Computed values

[DFT-PBEsol] Br5ClCs2Rh [I4mm, no. 107]: cell volume per atom = 32 Å^3/atom
[rVV10] AgAuCl4 [C2/c, no. 15], (001) plane strained biaxially by -1%: cell volume per atom = 24 Å^3/atom; vs observed: unstrained AgAuCl4 (C2/c): volume = 24.88 Å³/atom (diffraction)
[DFT-PBEsol] CuBC4N4 [P-43m], +2.4% biaxial strain in the (111) plane: cell volume per atom = 16 Å^3/atom
[DFT (LDA)] Mn2Sb2Sr [P-3m1, no. 164] (remark: not the ground state; doubtful): cell volume per atom = 23 Å^3/atom
[vdW-DF3-opt2] LiSb3O4Cl2 [Amm2], +1% biaxial strain in the (100) plane: cell volume per atom = 17 Å^3/atom
[DFT (LDA)] HgMoRu [I4mm, no. 107]: cell volume per atom = 16 Å^3/atom
[DFT-r2SCAN] Al5As3Bi3In [P3m1, no. 156]: cell volume per atom = 28 Å^3/atom
[rVV10] Mg2S2Sc2Se3 [P-3m1, no. 164]: cell volume per atom = 25 Å^3/atom
[DFT-r2SCAN] BCd2ClN2 [C2/c, no. 15]: cell volume per atom = 17 Å^3/atom
[EDIP (force field)] Si [C2/m, no. 12], pressure: 0.5 GPa: cell volume per atom = 21 Å^3/atom; vs observed: Si (Fd-3m) at ambient pressure: volume = 20.02 Å³/atom (298 K, diffraction)
[DFT-PBEsol] Au2GaY3 [P4/mmm, no. 123], [100] axis strained uniaxially by +1.5%: cell volume per atom = 22 Å^3/atom
[DFT-r2SCAN] In3AsSb2 [P63mc]: cell volume per atom = 33 Å^3/atom
[DFT-r2SCAN] LuO3 [Cmcm], -1% biaxial strain in the (001) plane: cell volume per atom = 11 Å^3/atom
[DFT (LDA)] Mn2OsSn [F-43m] (remark: doubtful): cell volume per atom = 14 Å^3/atom
[HSEsol] RhV8 [I4/mmm, no. 139], [001] axis strained uniaxially by +1.2%: cell volume per atom = 13 Å^3/atom
[BEEF-vdW] HgCd3O4 [Pmmm], -1.5% uniaxial strain along [010]: cell volume per atom = 14 Å^3/atom
[MACE-MPA-0 (machine-learned potential)] ZrCoAl5 [P4/mmm]: cell volume per atom = 16 Å^3/atom
[DFT-HSE06] Co3Ga2B2 [Cmmm]: cell volume per atom = 10 Å^3/atom
[WC] Li2MgBr4 [Cmmm]: cell volume per atom = 23 Å^3/atom
[CHGNet 0.3.0 (machine-learned potential)] SeTi2 [P6_3/mmc, no. 194]: cell volume per atom = 17 Å^3/atom; vs observed: SeTi2 (Pnnm): volume = 16.46 Å³/atom (diffraction)
[DFT-PBEsol] AlLa3S [Pm-3m, no. 221]: cell volume per atom = 32 Å^3/atom
[PET-OMAD-S (machine-learned potential)] CdPbSe2 [C2/m, no. 12]: cell volume per atom = 25 Å^3/atom
[DFT-r2SCAN] AsGa2In2NPSb [Pm, no. 6]: cell volume per atom = 23 Å^3/atom
[DFT-PBEsol] Li2O [Fm-3m, no. 225]: cell volume per atom = 8 Å^3/atom; vs observed: volume = 8.26 Å³/atom (diffraction)
[TPSSh] B2NP [P-4m2, no. 115]: cell volume per atom = 9 Å^3/atom
[HSE06+D3(BJ)] MoSe3TaTe [P3m1, no. 156]: cell volume per atom = 21 Å^3/atom
[DFT-r2SCAN] As2BaCuSr [Cmc2_1, no. 36] (remark: doubtful: it relaxed to a cell whose proportions differ from the given one's by over 8%): cell volume per atom = 29 Å^3/atom
[DFT-PBEsol] AsB3Bi3In [Amm2, no. 38]: cell volume per atom = 22 Å^3/atom
[DFT-PBEsol] Pd5Pt [P-6m2, no. 187]: cell volume per atom = 15 Å^3/atom
[DFT (LDA)] LiPSr [P6_3/mmc, no. 194]: cell volume per atom = 21 Å^3/atom
[DFT-HSE06] Ga4AlP2Bi3 [Cm]: cell volume per atom = 27 Å^3/atom
[MACE-MPA-0 (machine-learned potential)] Co2Ni2Ru [R-3m, no. 166], (0001) plane strained biaxially by +0.8%: cell volume per atom = 12 Å^3/atom